Computed values

We ran DFT-r2SCAN on BaPbZr2O6 in P4/mmm (remark: doubtful) and found that its formation energy per atom is -3.13 eV atom⁻¹. When VPtNi (1 1 0) in Imm2 (6.5 Å film) is calculated with PET-OMat-S (machine-learned potential), the surface energy is 2.06 J/m2. We ran DFT-PBEsol on the V_{Pt}⁰ defect in Ir2PtPdSi4 in Pm (32-atom cell) and found that its average nearest-neighbor outward relaxation at the defect site is -0.074 angstrom and its largest displacement magnitude among host-lattice atoms is 0.247 angstrom. We ran DFT-PBE on the (010) surface of HfTiSi2 in P21/m (5.5 Å film) and found that its surface energy is 1.88 J/m2. We ran DFT-PBE on Al4SbPAs2 in Pm and found that its mean interatomic distance between phosphorus and its 4 nearest neighbouring atoms is 2.441 angstrom and its mean interatomic distance between antimony and its 4 nearest neighbouring atoms is 2.627 angstrom. We ran revPBE on W substituting for Ti in TiSi in Cmmm (1 in 16) and found that its average DOS within approximately ±0.4 eV of the Fermi level is 0.616 states/eV per atom. When the Ge_{B} defect (site 1 of 2) in AlB2P3 in P3m1 (1 in 8) is calculated with DFT-PBE, the unit-cell parameter a is 3.479 angstrom, the unit-cell edge length c is 8.720 angstrom, the average distance from the impurity site to the 4 nearest atoms is 2.334 angstrom and the change in average atomic volume is 4.749 %. We ran HSEsol on the Ti_{Zr}⁰ defect in Zr2TiSnN4Cl4 in Fmm2 (36-atom cell) and found that its calculated max. energy gap near EF is 2.300 eV and its calculated highest occupied to lowest unoccupied eigenvalue gap is 2.300 eV. We ran HSE06@PBE on a two-dimensional structure of MoSeTe in P3m1 (2 layers) (remark: doubtful) and found that its E_vac − E_VBM is 5.55 eV. We ran HSE06@PBE on a two-dimensional structure of lead tetrafluoride in I4/mmm (1 layer) and found that its calculated minimum direct band gap is 5.198 eV. When w-BN in P63mc is calculated with PET-MAD-S 1.6+D3(BJ) (machine-learned potential), the volume is 5.8 Å³/atom. When BN (F-43m) is measured, the volume is 5.91 Å³/atom (diffraction). When Ga substituting for Si in 3C-SiC in F-43m (1 in 16) is calculated with DFT-PBE (remark: doubtful), the total spin moment per cell is 0.262 μ_B and the maximum local spin moment is 0.017 μ_B. We ran SevenNet-l3i5+D3(BJ) (machine-learned potential) on RbAlHf2S5O in Amm2 and found that its modulus of rigidity (Hill average) is 33.54 GPa, its Young's modulus E in the Hill approximation is 87.35 GPa, its maximum zone-centre vibrational frequency of the computational cell is 617.0 cm^-1, its isotropic Poisson ratio (VRH) is 0.302, its aggregate compressional wave velocity VP is 4.993 km/s and its transverse wave speed cT in a polycrystalline solid is 2.658 km/s. When NiAs-type PtSb (11-20) (8.5 Å film) is calculated with DFT-PBE, the nearest-neighbor distance averaged over all atoms is 2.691 angstrom, the film thickness (nucleus to nucleus) is 6.397 angstrom and the shortest interatomic distance is 2.644 angstrom. We ran DFT-r2SCAN on CdZnPF (11-20) in P-6m2 (8.1 Å film) and found that its calculated minimum direct band gap is 1.763 eV. We ran DFT-PBEsol on the N_{O} defect (next to 3 Nb) in B-niobium pentoxide (1 in 20) and found that its total spin moment per cell is 1 μ_B and its maximum local spin moment is 0.555 μ_B. We ran DFT-r2SCAN on the N_{O} defect (next to 1 Co and 3 Cr) in CoMgCr4O8 in F-43m (6.25% N) (remark: not the ground state) and found that its total spin moment per cell is 29 μ_B and its maximum local spin moment is 2.909 μ_B. We ran SCAN on ordered Ta0.5Nb0.5C in P-3m1 and found that its average DOS within approximately ±0.4 eV of the Fermi level is 0.406 states/eV per atom. When ordered W0.5Mo0.5Si2 in Cmmm is calculated with PET-OMAD-S (machine-learned potential), the formation energy per atom is -0.52 eV atom⁻¹. When AgBiO3 in R-3 is calculated with PW91 (remark: doubtful), the average DOS within approximately ±0.4 eV of the Fermi level is 0.375 states/eV per atom. We ran DFT-PBE on Zn2PI (11-20) in R3m (6.0 Å film) and found that its electron affinity (EA) is 3.53 eV. When rock-salt sodium chloride (0 0 1) in Fm-3m (14.0 Å film) is calculated with DFT-PBEsol, the calculated minimum direct band gap is 5.023 eV. As measured, bulk NaCl (Fm-3m) has a band gap of 8.6 eV (298 K). We ran DFT-PBEsol on orthorhombic yttrium chromite (1 0 0) (11.1 Å film) (remark: not the ground state) and found that its surface energy is 1.58 J/m2. When HfTe2 in P-3m1 (under +1.2% of biaxial strain in the (0001) plane) is calculated with PBE+D3(BJ), the unit-cell parameter a is 3.930 angstrom and the unit-cell edge length c is 6.506 angstrom. Experiment gives unstrained HfTe2 (P-3m1) a = 3.951, c = 6.658 Å.